PBE+D3(BJ) predicts that W2Mo2S7Se (Cm) (-0.5% uniaxial strain along [001]) has a unit-cell parameter a of 25.00 Å, a cell parameter along the b axis of 3.171 Å, a unit-cell edge length c of 5.455 Å, a calculated density of 6.789 g/cm³, a mean nearest-neighbor separation of 2.409 Å and a shortest S–X distance (X in the first shell) of 2.391 Å.
PBEsol gives Ti12In2TlSn (P-6m2) a unit-cell parameter a of 5.839 Å, a unit-cell edge length c of 9.464 Å, a calculated density of 6.697 g/cm³ and a mean nearest-neighbor separation of 2.887 Å.
PBEsol gives Li2SnN2 (P-3m1) a unit-cell parameter a of 3.257 Å, a unit-cell edge length c of 5.441 Å, a calculated density of 5.336 g/cm³, a mean nearest-neighbor separation of 2.093 Å, a shortest Sn–X distance (X in the first shell) of 2.249 Å and a first-shell Sn bond distance (max.) of 2.249 Å.
PBE predicts that BaSrTi2O6 (P4/mmm) has a unit-cell parameter a of 5.636 Å, a unit-cell edge length c of 3.979 Å, a calculated density of 5.473 g/cm³, a mean nearest-neighbor separation of 2.154 Å, a shortest O–X distance (X in the first shell) of 1.990 Å and a first-shell O bond distance (max.) of 1.993 Å.
PBEsol gives beta-MnO2 (P42/mnm) (-1.2% biaxial strain in the (001) plane) a unit-cell parameter a of 4.318 Å, a unit-cell edge length c of 2.854 Å, a calculated density of 5.425 g/cm³, a mean nearest-neighbor separation of 1.856 Å, a shortest O–X distance (X in the first shell) of 1.856 Å and a first-shell O bond distance (max.) of 1.863 Å. In experiments on unstrained MnO2 (pyrolusite (β), P42/mnm), the density is 5.06 g/cm³ (pure material). In experiments on unstrained MnO2 (pyrolusite, P42/mnm), a = 4.388, c = 2.865 Å (298 K, X-ray diffraction).
rev-vdW-DF2 predicts that α-GeSe has a unit-cell parameter a of 10.98 Å, a cell parameter along the b axis of 3.886 Å, a unit-cell edge length c of 4.396 Å, a calculated density of 5.366 g/cm³ and a mean nearest-neighbor separation of 2.590 Å. In the lab, it shows a = 10.833, b = 3.836, c = 4.395 Å (orthorhombic alpha-GeSe, single crystal, 250.7 K, Pnma setting, single-crystal XRD, on the paper's own axes) and a density of 5.6 g/cm³ (orthorhombic, 298 K).
PBE gives TaNbV2O10 (Pm) (-2% uniaxial strain along [010]) a unit-cell parameter a of 4.034 Å, a cell parameter along the b axis of 3.659 Å, a unit-cell edge length c of 12.59 Å, a calculated density of 4.788 g/cm³, a mean nearest-neighbor separation of 1.781 Å and a shortest Ta–X distance (X in the first shell) of 1.834 Å.
r2SCAN gives Zn2InAlO5 (P63/mmc) a unit-cell parameter a of 3.249 Å, a unit-cell edge length c of 22.34 Å, a calculated density of 5.732 g/cm³, a mean nearest-neighbor separation of 1.947 Å, a shortest Al–X distance (X in the first shell) of 1.876 Å and a first-shell Al bond distance (max.) of 1.878 Å. Measurements on it find a = 3.295, c = 22.56 Å ((1,2)-type).
PBE predicts that hcp Sc (P63/mmc) (at 1.5 GPa) has a unit-cell parameter a of 3.292 Å, a unit-cell edge length c of 5.115 Å, a calculated density of 3.110 g/cm³, a mean nearest-neighbor separation of 3.186 Å, a shortest Sc–X distance (X in the first shell) of 3.186 Å and a first-shell Sc bond distance (max.) of 3.292 Å. In the lab, Sc (hcp, P63/mmc) at ambient pressure shows a = 3.309, c = 5.268 Å. In the lab, Sc (hexagonal, P63/mmc) at ambient pressure shows a density of 2.99 g/cm³ (298 K).
rVV10 predicts that SnZnS2 (Pm) has a unit-cell parameter a of 4.440 Å, a cell parameter along the b axis of 3.938 Å, a unit-cell edge length c of 6.114 Å, a calculated density of 3.969 g/cm³, a mean nearest-neighbor separation of 2.395 Å and an angle between the a and c axes of the conventional cell of 103.8 degrees.
PBE gives MnGa4 (Im-3m) (-3% uniaxial strain along [111]) a unit-cell parameter a of 5.584 Å, a calculated density of 6.372 g/cm³, a mean nearest-neighbor separation of 2.406 Å, a shortest Mn–X distance (X in the first shell) of 2.359 Å, a first-shell Mn bond distance (max.) of 2.438 Å and a mean lateral strain ε_lat of 0.636 %. Experimentally, unstrained MnGa4 (cubic PtHg4 type, Im-3m) has a = 5.596 Å (300 K, powder X-ray diffraction).
PBEsol predicts that CuCr2S2Te2 (Cm) (-2.25% biaxial strain in the (100) plane) has a unit-cell parameter a of 12.70 Å, a cell parameter along the b axis of 7.103 Å, a unit-cell edge length c of 7.202 Å, a calculated density of 6.001 g/cm³, a mean nearest-neighbor separation of 2.339 Å and a shortest Cu–X distance (X in the first shell) of 2.162 Å.
PBEsol predicts that TiNbAlC (P-6m2) has a unit-cell parameter a of 3.052 Å, a unit-cell edge length c of 13.80 Å, a calculated density of 5.364 g/cm³, a mean nearest-neighbor separation of 2.303 Å, a shortest Al–X distance (X in the first shell) of 2.856 Å and a first-shell Al bond distance (max.) of 3.052 Å.
PBEsol gives phenacite-type Ge3N4 a unit-cell parameter a of 8.051 Å, a unit-cell edge length c of 3.082 Å, a calculated density of 5.258 g/cm³ and a mean nearest-neighbor separation of 1.836 Å. Measurements on it find a = 8.028, c = 3.077 Å (β). Measurements on Ge3N4 (phase not stated) find a density of 5.25 g/cm³ (300 K).
PBE gives orthorhombic MgSiN2 (-2% uniaxial strain along [100]) a unit-cell parameter a of 5.203 Å, a cell parameter along the b axis of 6.555 Å, a unit-cell edge length c of 5.032 Å, a calculated density of 3.112 g/cm³, a mean nearest-neighbor separation of 1.832 Å and a shortest N–X distance (X in the first shell) of 1.745 Å. Experiment gives MgSiN2 (Pna21) a = 5.282, b = 6.459, c = 4.986 Å (293 K, powder XRD, on the paper's own axes). Experiment gives unstrained MgSiN2 (Pna21) a density of 3140 kg/m³ (ceramic, 300 K).
PBE predicts that SmTiFe11 (Imm2) has a unit-cell parameter a of 4.703 Å, a cell parameter along the b axis of 8.517 Å and a unit-cell edge length c of 8.533 Å.
PBEsol gives a freestanding sheet of In2SeS (+1% uniaxial strain in its plane, at right angles to a shortest lattice vector) a unit-cell parameter a of 3.910 Å, a cell parameter along the b axis of 6.850 Å, a mean nearest-neighbor separation of 2.554 Å, a height difference Δz between the highest and lowest atoms of 5.405 Å, a shortest Se–X distance (X in the first shell) of 2.631 Å and a first-shell Se bond distance (max.) of 2.641 Å.
PBE gives NiAs-type MoN (P63/mmc) a unit-cell parameter a of 2.862 Å, a unit-cell edge length c of 5.685 Å, a calculated density of 9.057 g/cm³, a mean nearest-neighbor separation of 2.179 Å, a shortest Mo–X distance (X in the first shell) of 2.179 Å and a first-shell Mo bond distance (max.) of 2.179 Å. Experiment gives MoN (hexagonal) a density of 9.2 g/cm³ (298 K).
PBE+D3(BJ) gives MoReS3Se (P3m1) a unit-cell parameter a of 3.136 Å, a unit-cell edge length c of 12.32 Å, a calculated density of 7.236 g/cm³ and a mean nearest-neighbor separation of 2.417 Å.
PBEsol predicts that one-dimensional long-period superstructure PdCu3 (P4/mmm) (at 4.5 GPa) has a unit-cell parameter a of 3.639 Å, a unit-cell edge length c of 25.24 Å, a calculated density of 10.33 g/cm³, a mean nearest-neighbor separation of 2.560 Å, a shortest Cu–X distance (X in the first shell) of 2.557 Å and a first-shell Cu bond distance (max.) of 2.573 Å.
PBEsol predicts that sulvanite Cu3NbS4 (P-43m) has a unit-cell parameter a of 5.426 Å, a calculated density of 4.280 g/cm³ and a mean nearest-neighbor separation of 2.316 Å. In experiments on Cu3NbS4 (P-43m), a = 5.5 Å (X-ray diffraction).
PBEsol predicts that CuZn4As3 (P-6m2) has a unit-cell parameter a of 4.405 Å, a unit-cell edge length c of 8.371 Å, a calculated density of 6.490 g/cm³ and a mean nearest-neighbor separation of 2.587 Å.
PBEsol gives Sr2TiNbO6 (P4/mmm) a unit-cell parameter a of 5.592 Å, a unit-cell edge length c of 3.968 Å, a calculated density of 5.515 g/cm³, a mean nearest-neighbor separation of 2.140 Å, a shortest Sr–X distance (X in the first shell) of 2.796 Å and a first-shell Sr bond distance (max.) of 2.801 Å.
PBE+D3(BJ) predicts that B4N3P (P-6m2) has a unit-cell parameter a of 2.722 Å, a unit-cell edge length c of 13.34 Å, a calculated density of 2.256 g/cm³ and a mean nearest-neighbor separation of 1.571 Å.
PBEsol predicts that IrPd2Au3 (C2/m) (-1.6% biaxial strain in the (100) plane) has a unit-cell parameter a of 9.474 Å, a cell parameter along the b axis of 2.750 Å, a unit-cell edge length c of 7.895 Å, a calculated density of 17.65 g/cm³, a mean nearest-neighbor separation of 2.750 Å and a shortest Au–X distance (X in the first shell) of 2.750 Å.
PBE predicts that V4Co2B (Fd-3m) has a unit-cell parameter a of 10.98 Å.
PBE predicts that In5Ga2P4As3 (R3m) has a unit-cell parameter a of 4.191 Å, a unit-cell edge length c of 72.18 Å, a calculated density of 4.819 g/cm³ and a mean nearest-neighbor separation of 2.545 Å.
PBEsol gives Mo2Co2Ni (I4/mmm) a unit-cell parameter a of 2.600 Å, a unit-cell edge length c of 18.25 Å, a calculated density of 9.921 g/cm³, a mean nearest-neighbor separation of 2.496 Å, a shortest Mo–X distance (X in the first shell) of 2.586 Å and a first-shell Mo bond distance (max.) of 2.600 Å.
PBEsol predicts that Te2TiO6 (P21/c) has a unit-cell parameter a of 5.377 Å, a cell parameter along the b axis of 6.884 Å, a unit-cell edge length c of 9.417 Å, a calculated density of 4.571 g/cm³, a mean nearest-neighbor separation of 1.902 Å and an angle between the a and c axes of the conventional cell of 123.7 degrees.
r2SCAN predicts that TiGeSi2O8 (Immm) has a unit-cell parameter a of 5.593 Å, a cell parameter along the b axis of 6.122 Å, a unit-cell edge length c of 6.198 Å, a calculated density of 4.768 g/cm³ and a mean nearest-neighbor separation of 1.812 Å.
PBE+U predicts that Ag2CoF4 (Pbam) has a unit-cell parameter a of 5.950 Å, a cell parameter along the b axis of 10.62 Å and a unit-cell edge length c of 3.188 Å.
PBEsol predicts that Mg2ZnO3 (C2/m) (-2% biaxial strain in the (001) plane) has a unit-cell parameter a of 9.731 Å, a cell parameter along the b axis of 2.934 Å, a unit-cell edge length c of 8.552 Å, a calculated density of 4.853 g/cm³, a mean nearest-neighbor separation of 2.075 Å and a shortest Zn–X distance (X in the first shell) of 2.091 Å.